First-principles data

At the DFT-PBE level, Ti$_{2}$Hf$_{2}$CN$_{3}$ (space group R$\bar{3}$m) shows a density of electronic states g(E) within roughly 0.4 eV on either side of the Fermi level of 0.324 states/eV per atom.

At the DFT-PBEsol level, Sc substituting for Ca in 6R-CaSi2 (space group R-3m) (25% Sc) shows a density of electronic states g(E) within roughly 0.4 eV on either side of the Fermi level of 0.275 states/eV per atom.

According to DFT-r2SCAN, a (001) surface slab of SrTe (ca. 13 Å thick, outermost strontium exchanged for barium) has a VBM depth below vacuum of 4.19 eV.

At the PET-OMat-S (machine-learned potential) level, TaHfSi$_{4}$(100) surface (space group Pmma) (film thickness 3.6 Å) shows a surface energy γ of 1.53 J m⁻².

At the DFT-PBE level, Zr$_{2}$La$_{2}$O$_{7}$ pyrochlore shows an E$_{f}$ of -3.49 eV per atom. As measured, it has a formation enthalpy of -4102 kJ/mol (powder, 298 K, high-temperature oxide melt drop solution calorimetry).

According to DFT (LDA), Ga substituting for Al (11-fold site) in δ-Al3Ni2 (space group P-3m1) (1 in 18) (remark: doubtful: it includes the strain energy of another functional's geometry) has a substitution energy E$_{sub}$ of 0.29 eV.

According to rSCAN, AlGa$_{2}$As$_{3}$(100) surface (space group Imm2) (film thickness 10.2 Å) (remark: doubtful: it includes the strain energy of another functional's geometry) has a surface energy γ of 0.76 J m⁻².

According to DFT-PBEsol, Ta$_{3}$Hf(010) surface (space group Cmmm) (film thickness 7.1 Å) has a work function of 4.65 eV.

According to WC, CuTiSb(10$\bar{1}$0) surface (space group P6$_{3}$/mmc) (film thickness 7.8 Å) (remark: doubtful: it includes the strain energy of another functional's geometry) has a surface energy γ of 0.98 J m⁻².

According to DFT-r2SCAN, a two-dimensional crystal of W$_{3}$SeS$_{5}$ (remark: doubtful) has a VBM depth below vacuum of 5.62 eV.

According to DFT-r2SCAN, the (110) surface of thorite (ThSiO$_{4}$) (film thickness 7.6 Å) has a VBM depth below vacuum of 7.24 eV.

At the DFT-PBE level, AgCo$_{2}$Ta (space group Fm$\bar{3}$m) shows a length of lattice vector a of 6.033 Å, a volumetric mass density of 12.30 g/cm3, a mean distance to the closest neighbouring atom of 2.612 Å and a min. internuclear distance of 2.612 Å.

According to DFT-PBE, PbAg$_{2}$O$_{2}$ (space group C2/c) has a length of lattice vector a of 8.798 Å, a b of 9.129 Å, a lattice parameter c of 6.238 Å and a ∠(a, c) of the conventional cell of 131.8 degrees. Measurements on it find b = 8.704 Å (crystal structure refinement, on the paper's own axes).

At the DFT-PBEsol level, 2H-ScCuO$_{2}$(11$\bar{2}$0) surface (space group P6$_{3}$/mmc) (film thickness 4.8 Å) shows an electron affinity (EA) of 2.17 eV.

According to DFT-PBEsol, Al4As3P (space group P-43m) has a calculated E$_{g}$ of 1.23 eV.

At the DFT-PBEsol level, ZnMgSe$_{2}$ (space group P3m1) shows an atomic volume of 24.3 Å³/atom.

According to DFT-PBEsol, MoGeSi(100) surface (space group I4mm) (film thickness 4.9 Å) (remark: doubtful: it includes the strain energy of another functional's geometry) has a surface energy γ of 2.37 J m⁻².

According to PBE+D3(BJ), GeSiO$_{4}$(010) surface (space group Cmmm) (film thickness 6.1 Å) (remark: doubtful: it includes the strain energy of another functional's geometry) has a surface energy γ of 1.07 J m⁻².

According to DFT-HSE06, a two-dimensional crystal of Sn$_{4}$TiS$_{10}$ has a VBM depth below vacuum of 7.04 eV.

At the DFT-PBEsol level, TiO$_{2}$ (space group P3$_{2}$21) shows a calculated direct band gap of 3.516 eV. When TiO2 (anatase, I41/amd) is measured, the smallest direct gap is 3.5 eV.

At the DFT-PBE level, TaSbO$_{5}$ (space group Cc) (remark: doubtful) shows a directional harmonic mean hole mass ⟨1/m$_{h}$*⟩⁻¹ of 3.457 m₀.

According to PBE+D3(BJ), a sheet of SnSSe (space group C2/m) (2 layers) (remark: doubtful) has a directional harmonic mean hole mass ⟨1/m$_{h}$*⟩⁻¹ of 0.396 m₀.

At the PET-OMat-S (machine-learned potential) level, TaNbCN (space group P-6) shows an E$_{f}$ of -0.68 eV per atom.

At the DFT-PBEsol level, Au$_{2}$O$_{3}$(010) surface (space group Fdd2) (film thickness 6.4 Å) (remark: doubtful: the gap is so narrow that the bands may be crossed or inverted) shows a calculated E$_{g}$ of 0.13 eV.